Computed values

Task: estimate the PBEsol result for CuPO2 [No. 122].
Answer: energy of formation -0.41 eV/atom

Q: What does PBEsol give for NiSbO2 [C2221] (+1% uniaxial strain along [100])?
A: The net moment is 0.26 μB/atom.

Task: estimate the optPBE-vdW result for ordered ScSe0.5Te0.5 [No. 160].
Answer: density of states within about 0.2 eV of the Fermi level 0.752 states/eV per atom, mean Fermi velocity 2.603 10⁵ m/s, Drude plasma energy (mean over directions) 2.438 eV, Drude plasma energy (in the basal plane) 2.661 eV, Drude plasma energy (along c) 1.915 eV and resistivity times mean free path, ρλ (mean over directions) 25.32 10⁻¹⁶ Ω m²

Task: estimate the PBEsol result for CaPdCuGe2 [I-4m2].
Answer: phonon-limited resistivity at 300 K 19.8 μΩ cm

Q: What does PBEsol give for Rh3Sb [No. 194] (remark: without LO-TO splitting)?
A: The top optical phonon is 251 cm-1.

Q: What does PBEsol give for In2Ga2S5Se [No. 5]?
A: The shear modulus (Hill average) is 24.45 GPa, the Young's modulus (Hill average) is 66.66 GPa, the Poisson's ratio (Hill average) is 0.363, the longitudinal speed of sound in a polycrystal is 4.803 km/s, the transverse speed of sound in a polycrystal is 2.227 km/s and the elastic Debye temperature is 272.9 K.

Task: estimate the HSE06 result for TiS2 [Pbcn].
Answer: density 3.264 g/cm³, mean distance to the nearest neighbour 2.316 Å, lattice constant a 5.452 Å, lattice constant b 6.984 Å, lattice constant c 5.986 Å and mean distance from the S site to its 3 nearest neighbours 2.424 Å
Experimentally, TiS2 (P-3m1) has a density of 3.28 g/cm³.

Q: What does MACE-MPA-0 (machine-learned potential) give for rhombohedral LaAlO3 [R-3c]?
A: The volume is 11.2 Å³/atom.
Experimentally, it has a volume of 10.85 Å³/atom (diffraction).

Q: What does HSE06 give for Rb2PtP2 [No. 63]?
A: The calculated smallest direct gap is 1.739 eV.

Q: What does HSE06 give for Co4AlGa2Ge [No. 47]?
A: The calculated band gap is 0.00 eV.

Q: What does HSE06 give for monoclinic AlNbO4 ([010] axis strained uniaxially by -1.5%)?
A: The calculated band gap is 5.17 eV.

Task: estimate the LDA result for Ag2IrCuAl2 [No. 22] (lattice parameters set to Ru2IrCuAl2 values).
Answer: density of states within about 0.2 eV of the Fermi level 0.299 states/eV per atom

Task: estimate the r2SCAN+SOC result for TiIrRhIn [I-4m2].
Answer: volume 15.6 Å³/atom

Q: What does PET-OMat-S (machine-learned potential) give for Pt3Ni2Cd [No. 123]?
A: The elastic constant C44 is 77.64 GPa, the Poisson's ratio (Hill average) is 0.360, the longitudinal speed of sound in a polycrystal is 4.110 km/s, the transverse speed of sound in a polycrystal is 1.923 km/s and the elastic Debye temperature is 263.4 K.

Task: estimate the PBEsol+DMFT result for CaTiPt2Ge [No. 119].
Answer: largest lasting moment of a d shell in the paramagnet 0.191 μB, largest instantaneous moment of a d shell 1.623 μB and mass enhancement of the quasiparticles 1.104

Task: estimate the HSE06 result for Ca4Nb2Se9 [No. 176].
Answer: calculated smallest direct gap 1.934 eV